Compound, Symmetry, Case, Method, Result, expt.
LaMgIn5 intermetallic, "P4/mmm, #123", -, DFT-r2SCAN, energy of formation -0.35 eV/atom, -
Tb2Cd7 intermetallic, "P-3m1, #164", -, DFT-r2SCAN, energy of formation -0.26 eV/atom, -
Mg12CTe8Se4, "P1, #1", without spin polarization, r²SCAN+rVV10, calculated least direct gap 1.35 eV, -
indium selenide InSe, "P-3m1, #164", -, r²SCAN+rVV10, energy of formation -0.65 eV/atom, "InSe (phase not stated): formation enthalpy = -28.2 kcal/mol (298 K, combustion calorimetry)"
strontium cobalt ruthenium oxide SrCoRuO5, "C2/c, #15", -, DFT-r2SCAN, calculated band gap 0.30 eV, -
In2(CN2)3, "R-3c, #167", -, "a search for hops corrected in HSE06 (with a learned potential, which alone relaxed some or all structures)", "migration barrier for interstitial Cu along the easiest path, by HSE06 1.262 eV", -
calcite-type AlBO3, -, -, DFT-r2SCAN, energy of formation -2.96 eV/atom, -
Ca4Ti3SnSi4O20, "P-1, #2", -, DFT-r2SCAN, density 3.79 g/cm³; energy above competing phases 1 meV/atom; cohesive energy 6.34 eV/atom, -
manganese nickel arsenide MnNi6As, "P4/mmm, #123", -, DFT-r2SCAN, density 8.92 g/cm³; energy above competing phases 32 meV/atom; cohesive energy 4.42 eV/atom; states at Fermi level 0.55 per eV per atom, -
Li4Fe3Cr3Nb2O16, "Cm, #8", (010) surface, r²SCAN+U, surface energy 1.19 J/m2, -
vanadium cobalt boride VCoB3, "Cmcm, #63", -, r²SCAN+rVV10, energy of formation -0.61 eV/atom, -
LiBaB3S6, "Cc, #9", -, DFT-HSE06, calculated band gap 3.84 eV, -
tetradymite (Bi14Te13S8), R-3, -, DFT-HSE06, calculated least direct gap 0.88 eV; calculated band gap with spin-orbit coupling 0.00 eV, -
ordered CdTe0.8S0.2, "R3m, #160", -, G₀W₀@r²SCAN, calculated band gap by G0W0 1.36 eV, -
indium hafnium sulfide In2HfS3, "P21/m, #11", -, DFT-HSE06, calculated least direct gap 0.98 eV; calculated band gap with spin-orbit coupling 0.55 eV; density 5.34 g/cm³; energy above competing phases 43 meV/atom, -
Li2CaSiO4, "I-42m, #121", -, DFT-r2SCAN, calculated least direct gap 6.74 eV, -
L12-ordered CoPt3, -, point defect V_Pt (q = 0), r²SCAN+rVV10, change of the net moment by a vacancy -0.69 μB, -
tin telluride SnTe, "Pnma, #62", -, DFT-HSE06, calculated least direct gap 0.95 eV; calculated band gap with spin-orbit coupling 0.37 eV, "SnTe (rock salt, Fm-3m): band gap = 0.18 eV; SnTe (rock-salt, Fm-3m): band gap = 0.3 eV (0 K, direct)"
Mn2Fe3Al4 intermetallic, "P-3m1, #164", -, DFT-r2SCAN, net moment 1.49 μB/atom, -
Pd2AuBi intermetallic, "Fm-3m, #225", -, r²SCAN+rVV10, volume 17.9 Å³/atom, -
Ca2AlO3Br, "P4/nmm, #129", site: Ca2, r²SCAN+U ΔSCF, Stokes shift of Ce³⁺ 0.15 eV, -
rhombohedral Bi2Se3, -, element: Bi, "r²SCAN, initial state alone", mean initial-state estimate of the Bi 4f7/2 binding energy 157.32 eV; range of the initial-state estimates of Bi 4f7/2 over the sites 0.00 eV, -
MgB9N, "R-3m, #166", point defect Ag_i, DFT-r2SCAN, binding energy of one added Ag atom -6.14 eV; volume that one added Ag atom takes up 15.1 Å³; change of the cell's net moment with one Ag atom added 0.00 μB, -
yttrium silicide Y4Si3, "I-43d, #220", (321) surface, DFT-r2SCAN, surface energy 1.33 J/m2, -